{"compound": "Co-Ag-Cu compound Co9AgCu2", "space_group": "P-1, No. 2", "system": "(001)-plane biaxial strain: -1%", "method": "r²SCAN", "average DOS within approximately ±0.4 eV of the Fermi level [states/eV per atom]": 0.822, "spin polarisation of the electronic states near the Fermi level [%]": -69.55, "maximum spin magnetic moment on a single atom [μB]": 1.935}
{"compound": "yttrium rhodium phosphide (YRh2P2)", "space_group": "P4/nmm, No. 129", "method": "LDA", "average DOS within approximately ±0.2 eV of the Fermi level [states/eV per atom]": 0.505}
{"compound": "gamma-trisilicon tetranitride", "space_group": "Fd-3m, No. 227", "system": "uniaxial strain ∥ [110]: -1.6%", "method": "PET-OMAD-S (machine-learned potential)", "V/N [Å3/atom]": 8, "experiment": "unstrained Si3N4 (P63/m): volume 10.39 Å³/atom (200 K, diffraction)"}
{"compound": "LaAu", "space_group": "Pm-3m", "method": "PET-OMat-S (machine-learned potential)", "enthalpy of formation [eV/atom]": -0.8}
{"compound": "Sn2S2SeTe", "space_group": "P21/m, No. 11", "method": "GGA-PBEsol", "V/N [Å3/atom]": 26}
{"compound": "W2CrSe4Te2", "space_group": "P3m1", "system": "at 8 GPa", "method": "GW (G₀W₀@r2SCAN)", "calculated band gap [eV]": 0.7}
{"compound": "HT-TiPtGe", "space_group": "Pnma", "method": "HSE", "V/N [Å3/atom]": 15}
{"compound": "Sc4Si2N", "space_group": "I4/mmm, No. 139", "method": "GGA-PBEsol", "calculated band gap [eV]": 0.0}